Au1 La4 Li1 O8 (Cmmm, orthorhombic), uniaxial strain ∥ [001]: +3%
functional: PBE
directionally averaged hole effective mass (harmonic mean): 4.017 m_0

ordered In$_{0.75}$Al$_{0.25}$P (P$\bar{4}$3m, cubic), +1.2% isotropic strain within the (001) plane
functional: PBE0@PBE
calculated minimum direct band gap: 2.391 eV
experimental value: In0.75Al0.25P (alloy, P63mc): band gap 2.05 eV (nanostructure, 300 K, cathodoluminescence)